DFT results

Calculations on hexagonal Y$_{2}$O$_{3}$ (P-3m1) (uniaxial [1-100] strain of +0.75%) with PET-MAD-S 1.6 (machine-learned potential) yield a volume per atom of 13.6 Å^3/atom. Experimentally, unstrained Y2O3 (Ia-3) has a volume of 15.07 Å³/atom (298 K, diffraction). With PBEsol, we obtain for ScHfCo$_{4}$ (F-43m) a ΔH$_{f}$ of -0.39 eV atom⁻¹. Calculations on ZnNi$_{2}$Sb (Fm-3m) with SevenNet-0 (machine-learned potential) (remark: without LO-TO splitting) yield a top zone-centre optical mode of 142 cm^-1. With HSE06, we obtain for Ag2CdI4 (I-42m) (+2.4% biaxial strain in the (100) plane) (remark: without LO-TO splitting) a top zone-centre optical mode of 137 cm^-1. With HSE06, we obtain for Ni$_{2}$Ge$_{3}$O$_{8}$ (C2/m) a net magnetization of 0.31 μB/atom. Calculations on AgScS2 (P-4m2) with PBEsol yield an elastic stiffness constant C$_{13}$ of 59.07 GPa, an elastic stiffness constant C$_{33}$ of 64.57 GPa, an elastic stiffness constant C$_{44}$ of 9.78 GPa, a Poisson's ratio (Voigt–Reuss–Hill average) of 0.434, a longitudinal sound velocity v$_{l}$ (polycrystalline) of 4.443 km s⁻¹ and a S-wave velocity of the polycrystalline material of 1.516 km s⁻¹. Calculations on Ga$_{3}$ScO$_{6}$ (R-3) with mTASK yield a directionally averaged hole effective mass (harmonic mean) of 1.744 m0. Calculations on BaLa$_{2}$ZrO$_{6}$ (R3) with r²SCAN yield a bulk modulus B$_{0}$ of 105 GPa. With PBEsol, we obtain for MnFe$_{2}$Si (Fm-3m) ((110) in-plane biaxial strain of +1.6%, no out-of-plane cell relaxation) (remark: without LO-TO splitting) a top zone-centre optical mode of 341 cm^-1. Calculations on MgAl2Se4 (I-4) with SOGGA yield a static relative permittivity of 8.4. Calculations on InGa3Al2N6 (Pmm2) with PBEsol yield a bulk modulus B$_{0}$ of 181 GPa. Calculations on PtPd$_{2}$Au (P4/mmm) (at the lattice parameters of PtPd$_{2}$Cu) with HSEsol yield a density of states within about 0.2 eV of the Fermi energy of 0.745 states/eV per atom and an average Fermi velocity of 4.836 10⁵ m/s. With rev-vdW-DF2+U, we obtain for EuInAlGe$_{2}$ (P3m1) a net magnetization of 1.40 μB/atom. With r²SCAN, we obtain for In$_{2}$Al$_{5}$P$_{3}$As$_{4}$ (R3m) a lowest zone-center optical phonon frequency (negative if imaginary) of 35.16 cm^-1. With HSE06+D3(BJ), we obtain for monoclinic InSe (shear strain of +2.25% between the [010] and [100] directions) a calculated energy band gap of 1.37 eV. Measurements on unstrained InSe (rhombohedral, R3m) find a band gap of 1.32 eV (indirect). With PET-OMat-S (machine-learned potential), we obtain for MnAlGe (Pnma) (remark: without LO-TO splitting) a top zone-centre optical mode of 414 cm^-1. Calculations on B$_{4}$CO$_{4}$ (I-4) (P = 5 GPa) with PBEsol (remark: without LO-TO splitting) yield a top zone-centre optical mode of 1182 cm^-1. With PBEsol, we obtain for LaMgAuAg (R3m) a lowest zone-center optical phonon frequency (negative if imaginary) of 79.76 cm^-1, a phonon-limited in-plane resistivity ρ$_{ab}$ at 300 K of 16.86 μΩ cm, a c-axis ρ$_{e}$-ph at 300 K of 37.95 μΩ cm, a total EPC strength λ of 0.433 and an electron mean free path λ (300 K) of 6.097 nm. With N12-SX, we obtain for Sb4S5 (P21) (at 3 GPa) a calculated energy band gap of 1.53 eV. Calculations on Zn$_{3}$Pb$_{2}$SiP$_{6}$ (C2) with PBEsol yield a volume per atom of 21.7 Å^3/atom. With SevenNet-l3i5 (machine-learned potential), we obtain for GaAlNP (P3m1) (-2.25% uniaxial deformation along [11-20], cell otherwise fixed) a lowest zone-center optical phonon frequency (negative if imaginary) of 59.14 cm^-1. With HSE06, we obtain for post-perovskite MgGeO$_{3}$ (Cmcm) ((100) in-plane biaxial strain of -1%) a calculated minimum direct energy gap of 4.892 eV. Experiment gives unstrained MgGeO3 (Pbca) an optical gap of 5.68 eV (polycrystal, 295 K, diffuse reflectance). Calculations on Rb$_{2}$MnCl$_{4}$Br$_{2}$ (I4/mmm) (at the lattice parameters of K$_{2}$MnCl$_{4}$Br$_{2}$) with PBEsol (remark: without LO-TO splitting) yield a top zone-centre optical mode of 347 cm^-1. Calculations on Cu2HgGeTe2SSe (Cm) with LDA yield a density of states within about 0.2 eV of the Fermi energy of 0.086 states/eV per atom. With r²SCAN, we obtain for Ti$_{2}$NiAl$_{9}$ (P-1) a volume per atom of 15.3 Å^3/atom. Calculations on Ga$_{8}$P$_{5}$Sb$_{3}$ (Pm) with r²SCAN yield a volume per atom of 23.2 Å^3/atom. With r²SCAN, we obtain for In6As2Se3S (C2) a volume per atom of 23.7 Å^3/atom. Calculations on NiPt2Pd (P4/mmm) with PBEsol yield a lowest zone-center optical phonon frequency (negative if imaginary) of 84.02 cm^-1. Calculations on HfTe$_{2}$ (P6$_{3}$mc) (P = 3 GPa) with r²SCAN+D3(BJ) yield a volume change of -8.617 %. With SG4, we obtain for TiMoN (P4/nmm) a volume per atom of 11.6 Å^3/atom. Calculations on GaAlN$_{2}$ (R-3m) (uniaxial [0001] strain of +1.5%) with r²SCAN yield a unit-cell parameter a of 2.916 Å, a c-axis lattice parameter of 29.09 Å, a theoretical density of 5.802 g/cm3, an average nearest-neighbor distance ⟨d$_{NN}$⟩ of 2.064 Å, a minimum distance from Al to its nearest neighbors of 2.043 Å and a maximum first-shell bond length around aluminum of 2.054 Å. Calculations on ScAl4Sb4P (I-4) with LDA yield a ΔH$_{f}$ of -0.27 eV atom⁻¹.